Simulation summary

We ran PET-OMAD-S+D3(BJ) (machine-learned potential) on arsenous iodide in P-31m and found that its elastic stiffness coefficient c44 is 5.73 GPa, its VRH Poisson's ratio is 0.259, its polycrystalline longitudinal sound velocity is 2.325 km/s, its polycrystalline transverse sound velocity is 1.326 km/s and its elastic Debye temperature θD is 136.9 K. When Y3Sc2InAs6 in P3m1 is calculated with PET-OMAD-S (machine-learned potential), the elastic stiffness coefficient c44 is 44.14 GPa, the VRH Poisson's ratio is 0.279, the polycrystalline longitudinal sound velocity is 4.822 km/s, the polycrystalline transverse sound velocity is 2.672 km/s and the elastic Debye temperature θD is 314.9 K. We ran MACE-MPA-0 (machine-learned potential) on Al12Nb3Sc in P4mm and found that its elastic stiffness coefficient c44 is 82.15 GPa. We ran PET-MAD-S 1.6 (machine-learned potential) on PbMg2Sr in P4/mmm (remark: doubtful: it relaxed to a cell whose proportions differ from the given one's by over 8%) and found that its elastic stiffness coefficient c44 is 24.04 GPa, its VRH Poisson's ratio is 0.342, its polycrystalline longitudinal sound velocity is 2.978 km/s, its polycrystalline transverse sound velocity is 1.461 km/s and its elastic Debye temperature θD is 156.7 K. As measured, Mg3Bi2 (P-3m1) has a longitudinal speed of sound of 3.12 km/s (polycrystal, resonant ultrasound spectroscopy), a transverse speed of sound of 1.52 km/s and a Debye temperature of 175 K (single crystal, calorimetric, T^3 term of low-temperature heat capacity). When trigonal trimagnesium dibismuthide is calculated with SevenNet-l3i5+D3(BJ) (machine-learned potential), the elastic stiffness coefficient c44 is 13.29 GPa, the VRH Poisson's ratio is 0.401, the polycrystalline longitudinal sound velocity is 3.172 km/s, the polycrystalline transverse sound velocity is 1.289 km/s and the elastic Debye temperature θD is 143.9 K. We ran PET-OMAD-S (machine-learned potential) on ZrHf4N5 in I4/m and found that its elastic stiffness coefficient c44 is 113.9 GPa, its VRH Poisson's ratio is 0.256, its polycrystalline longitudinal sound velocity is 6.069 km/s, its polycrystalline transverse sound velocity is 3.477 km/s and its elastic Debye temperature θD is 510.3 K. When Ru (P63/mmc) is measured, the longitudinal speed of sound is 6.53 km/s and the Debye temperature is 600 K (0 K). When Ru (hcp, P63/mmc) is measured, the Poisson's ratio is 0.25 and the transverse speed of sound is 3740 m/s. We ran RPBE on fcc elemental ruthenium and found that its elastic stiffness coefficient c44 is 239.8 GPa, its VRH Poisson's ratio is 0.240, its polycrystalline longitudinal sound velocity is 6.686 km/s, its polycrystalline transverse sound velocity is 3.908 km/s and its elastic Debye temperature θD is 535.0 K. We ran PET-MAD-S 1.6 (machine-learned potential) on InAgCl2 in R-3m and found that its elastic stiffness coefficient c44 is 10.38 GPa, its VRH Poisson's ratio is 0.431, its polycrystalline longitudinal sound velocity is 2.880 km/s, its polycrystalline transverse sound velocity is 1.005 km/s and its elastic Debye temperature θD is 114.9 K. When ScTaO4 in I-4m2 is calculated with MACE-MPA-0 (machine-learned potential), the elastic stiffness coefficient c44 is 40.72 GPa, the VRH Poisson's ratio is 0.349, the polycrystalline longitudinal sound velocity is 6.346 km/s, the polycrystalline transverse sound velocity is 3.058 km/s and the elastic Debye temperature θD is 429.7 K. When AgLu in Pm-3m is calculated with r2SCAN, the elastic stiffness coefficient c44 is 41.89 GPa, the VRH Poisson's ratio is 0.323, the polycrystalline longitudinal sound velocity is 3.456 km/s, the polycrystalline transverse sound velocity is 1.767 km/s and the elastic Debye temperature θD is 210.4 K. When GaB5P6 in P31m is calculated with PET-OMat-S (machine-learned potential), the elastic stiffness coefficient c44 is 100.6 GPa. We ran SevenNet-0+D3(BJ) (machine-learned potential) on NbScAs2 in P-6m2 and found that its elastic stiffness coefficient c44 is 65.39 GPa, its VRH Poisson's ratio is 0.373, its polycrystalline longitudinal sound velocity is 4.941 km/s, its polycrystalline transverse sound velocity is 2.220 km/s and its elastic Debye temperature θD is 281.5 K. Experiment gives VC (Fm-3m) a Poisson's ratio of 0.22 (298 K). We ran PBEsol on B1 vanadium(IV) carbide and found that its elastic stiffness coefficient c44 is 191.8 GPa, its VRH Poisson's ratio is 0.220, its polycrystalline longitudinal sound velocity is 10.23 km/s, its polycrystalline transverse sound velocity is 6.128 km/s and its elastic Debye temperature θD is 977.1 K. When B2NAs in P3m1 is calculated with LDA, the elastic stiffness coefficient c44 is 132.2 GPa. When V2CO in R-3m is calculated with PET-OMat-S (machine-learned potential), the elastic stiffness coefficient c44 is 95.07 GPa, the VRH Poisson's ratio is 0.274, the polycrystalline longitudinal sound velocity is 7.712 km/s, the polycrystalline transverse sound velocity is 4.305 km/s and the elastic Debye temperature θD is 663.3 K. Experiment gives ZnSe (F-43m) a Poisson's ratio of 0.28 (polycrystal, CVD), a longitudinal speed of sound of 4.58 km/s, a transverse speed of sound of 2.46 km/s and a Debye temperature of 271 K (calorimetric, extrapolated to 0 K). We ran MACE-MPA-0+D3(BJ) (machine-learned potential) on wurtzite zinc monoselenide and found that its elastic stiffness coefficient c44 is 22.85 GPa, its VRH Poisson's ratio is 0.327, its polycrystalline longitudinal sound velocity is 4.406 km/s, its polycrystalline transverse sound velocity is 2.236 km/s and its elastic Debye temperature θD is 262.7 K. When AlGaInAs3 in P3m1 is calculated with PBEsol, the elastic stiffness coefficient c44 is 26.86 GPa, the VRH Poisson's ratio is 0.280, the empirically predicted hardness HV is 4.962 GPa, the polycrystalline longitudinal sound velocity is 4.678 km/s, the polycrystalline transverse sound velocity is 2.586 km/s and the elastic Debye temperature θD is 295.1 K. When MgCd5S5Se in P31m is calculated with PET-OMat-S (machine-learned potential), the elastic stiffness coefficient c44 is 15.46 GPa, the VRH Poisson's ratio is 0.350, the polycrystalline longitudinal sound velocity is 4.146 km/s, the polycrystalline transverse sound velocity is 1.991 km/s and the elastic Debye temperature θD is 224.3 K. When GaIn2P2As in P3m1 is calculated with GFN1-xTB (tight binding), the elastic stiffness coefficient c44 is 16.17 GPa, the VRH Poisson's ratio is 0.344, the empirically predicted hardness HV is 3.376 GPa, the polycrystalline longitudinal sound velocity is 4.434 km/s, the polycrystalline transverse sound velocity is 2.162 km/s and the elastic Debye temperature θD is 246.5 K. When AgNiAl in R3m is calculated with EAM (force field) (remark: doubtful: it relaxed to a cell whose proportions differ from the given one's by over 8%), the elastic stiffness coefficient c44 is 28.91 GPa, the VRH Poisson's ratio is 0.362, the polycrystalline longitudinal sound velocity is 4.714 km/s, the polycrystalline transverse sound velocity is 2.191 km/s and the elastic Debye temperature θD is 297.3 K. We ran MACE-MPA-0 (machine-learned potential) on Pt2Co3Mn5 in P4/mmm and found that its elastic stiffness coefficient c44 is 129.3 GPa. Experiment gives Ta (Im-3m) a C44 of 81.8 GPa (single crystal, 298 K, adiabatic). We ran PBE on Ta in Im-3m and found that its elastic stiffness coefficient c44 is 78.94 GPa. When CoCu2Al in P4mm is calculated with EAM (force field) (remark: doubtful: it relaxed to a cell whose proportions differ from the given one's by over 8%), the elastic stiffness coefficient c44 is 74.12 GPa and the VRH Poisson's ratio is 0.365. We ran MACE-MPA-0 (machine-learned potential) on Al6C3As2 in R-3m and found that its elastic stiffness coefficient c44 is 28.98 GPa. We ran r2SCAN on Hg4Se3Te in P3m1 and found that its elastic stiffness coefficient c44 is 10.92 GPa, its VRH Poisson's ratio is 0.374, its polycrystalline longitudinal sound velocity is 2.855 km/s, its polycrystalline transverse sound velocity is 1.281 km/s and its elastic Debye temperature θD is 136.9 K. We ran EAM (force field) on iron palladium in P6_3/mmc and found that its elastic stiffness coefficient c44 is 36.25 GPa. When Au (Fm-3m) is measured, the C44 is 42 GPa (fcc, 298 K). When gold in Fm-3m is calculated with LDA, the elastic stiffness coefficient c44 is 54.50 GPa. When Mn6PbGe in P4/mmm is calculated with PET-OMat-S (machine-learned potential) (remark: not the ground state), the elastic stiffness coefficient c44 is 113.3 GPa, the VRH Poisson's ratio is 0.243, the polycrystalline longitudinal sound velocity is 4.316 km/s, the polycrystalline transverse sound velocity is 2.515 km/s and the elastic Debye temperature θD is 351.6 K. We ran r2SCAN on Fe2Hf in Fd-3m and found that its elastic stiffness coefficient c44 is 110.1 GPa, its maximum local spin moment is 2.471 μ_B, its VRH Poisson's ratio is 0.239, its polycrystalline longitudinal sound velocity is 5.064 km/s, its polycrystalline transverse sound velocity is 2.965 km/s and its elastic Debye temperature θD is 401.4 K. When Sn2TiN4 in I-42d is calculated with PET-MAD-S 1.6 (machine-learned potential), the elastic stiffness coefficient c44 is 72.90 GPa and the VRH Poisson's ratio is 0.345. We ran GFN1-xTB (tight binding) on SnSi3 in P-4m2 and found that its elastic stiffness coefficient c44 is 38.14 GPa. When Mg4As2Te in P-6m2 is calculated with PBEsol, the elastic stiffness coefficient c44 is -4.87 GPa.